First-principles data

At the N12 level, BaZrSe3 (I4/mcm, no. 140) shows a volume of 27.5 Å³ per atom.

According to HSE06, NbRu5CoAl5 (I-4m2) (at 9 GPa) has a calculated band gap E_g of 0.00 eV.

At the r²SCAN level, bcc Fe (Im-3m, no. 229) shows a volume of 11.7 Å³ per atom. When it is measured, the volume is 11.78 Å³/atom (diffraction).

According to r²SCAN, Pd5AuSn3 (P63/mcm) (at 7.5 GPa) has a N(E) within ~0.4 eV of E_F of 0.297 states/eV per atom.

At the HSE06 level, Cd4Cu2S5O (C2/m, no. 12) (on the lattice of Ca4Cu2S5O) shows a N(E) within ~0.4 eV of E_F of 0.115 states/eV per atom.

At the HSE06 level, Mg2Hf2Sc (I4/mmm, no. 139) shows a calculated band gap E_g of 0.00 eV.

At the HISS level, YTaPb (P4/nmm, no. 129) shows a volume of 24.2 Å³ per atom.

At the PBEsol level, NiIn2O4 spinel (spins alternating (001) planes) shows a volume of 12.6 Å³ per atom.

At the r²SCAN level, AlIn2GaP3Sb (Pm, no. 6) shows a volume of 25.1 Å³ per atom.

According to HSE06, TiSnPtS6 (P3m1) (on the lattice of ZrSnPtS6) has a calculated minimum direct energy gap of 1.169 eV.

According to PBEsol+DMFT, Co3Cu8 (C2/m, no. 12) has a largest lasting magnetic moment of any d shell in the paramagnetic regime of 1.128 Bohr magnetons, a largest equal-time local magnetic moment of any d shell of 1.654 Bohr magnetons and a quasi-particle mass in units of the bare band mass of 3.002.

At the HSE06+BSE level, CaPbC2O6 (R-3, no. 148) shows a binding energy of the lowest Q = 0 exciton of 1.573 eV, an E_opt (first bright exciton) of 4.833 eV, a strong-absorption onset (α = 10 μm⁻¹) of 4.619 eV, a R(589 nm) of 10.48 % and a real part of the complex refractive index at 589 nm of 1.958.

According to r²SCAN, RbRuS2 (C2/c) (at 1.5 GPa) (remark: doubtful: the average over energy may be far from the value at the Fermi level itself, and can even change the other way) has a N(E) within ~0.2 eV of E_F of 0.669 states/eV per atom.

According to HISS, Mg4LaIn3 (P4/mmm, no. 123) has an elastic stiffness c33 of 79.01 GPa, an elastic stiffness c44 of 30.10 GPa, an isotropic Poisson ratio (VRH) of 0.251, a polycrystalline longitudinal sound velocity of 4.281 km s⁻¹, a polycrystalline transverse sound velocity of 2.469 km s⁻¹ and a Debye temperature from elastic constants of 274.1 K.

At the r²SCAN level, Ca3GeO (Imma, no. 74) (+2.25% uniaxial strain along [010], other dimensions held) shows an E_strained − E_unstrained of 4.058 meV/atom and a uniaxial stress σ (positive in tension) of 2.686 GPa.

According to M08-HX, CdZn5STe3Se2 (Pm, no. 6) has a calculated minimum direct energy gap of 4.037 eV.

At the r²SCAN level, CuCrO4 (Cmcm, no. 63) (+1.6% uniaxial strain along [100], other dimensions held) (remark: doubtful: this method may have relaxed the cell to another structure than the given one) shows a N(E) within ~0.4 eV of E_F of 0.286 states/eV per atom.

At the TM level, PtPd3Ni4 (I4/mmm, no. 139) (-3% biaxial strain in the (001) plane) shows a net magnetic moment μ of 0.53 μB/atom.

According to HSE06, In5AlP5Bi (P3m1) has a calculated band gap E_g of 0.00 eV.

At the GW (G0W0 from r²SCAN) level, GaBN2 (P3m1, no. 156) shows a calculated minimum direct energy gap of 4.984 eV.

At the r²SCAN level, InNiF6 (R-3, no. 148) (spins ferromagnetic) shows a N(E) within ~0.4 eV of E_F of 0.311 states/eV per atom, a degree of spin polarisation around E_F of 98.66 % and a largest local spin magnetic moment μ_spin of 0.961 Bohr magnetons.

According to PBEsol, Sc4AgNi2Zn (R-3m, no. 166) (remark: without LO-TO splitting) has a highest phonon wavenumber at q = 0 (without LO–TO splitting) of 245 cm⁻¹.

According to HSE06, BeCd2Se2Te (P3m1, no. 156) has a calculated band gap E_g of 1.89 eV.

At the PET-OMat-S (machine-learned potential) level, MnCr2GeS6 (R3, no. 146) (R3 order with 25% unlike pairs) shows a volume of 17.7 Å³ per atom.

According to LDA (VWN), Ga2CrTeO8 (Cmmm, no. 65) (+2.4% biaxial strain in the (001) plane) has a N(E) within ~0.4 eV of E_F of 0.203 states/eV per atom, a degree of spin polarisation around E_F of 88.67 % and a largest local spin magnetic moment μ_spin of 1.784 Bohr magnetons.

According to PET-OMat-S (machine-learned potential), FeCo2Rh (Pnma) has a Debye temperature from elastic constants of 388.4 K.

At the r²SCAN level, Sc2Ge2O7 (C2/c, no. 15) shows a volume of 12.5 Å³ per atom.

At the MACE-MPA-0 (machine-learned potential) level, Sc2BiSb (P3m1, no. 156) (P3m1 order with 12% unlike pairs) shows an energy relative to the P3m1 ordering with 25% unlike pairs of -0.079 meV/atom.

At the HSE06@PBE level, MgSn5O6 (P4mm, no. 99) shows a calculated band gap E_g of 0.91 eV.

According to PBEsol, MgBi2O4 (C2/m, no. 12) (at 6 GPa) has a volume of 13.1 Å³ per atom.

At the PET-OMat-S (machine-learned potential) level, Co3Cu7 (C2/m, no. 12) shows a bulk modulus B_0 of 152 GPa.

According to vdW-DF-cx, Mg4SiGe3N8 (P-4, no. 81) (remark: doubtful: it includes the strain energy of another functional's geometry) has a heat of formation of -0.95 eV per atom.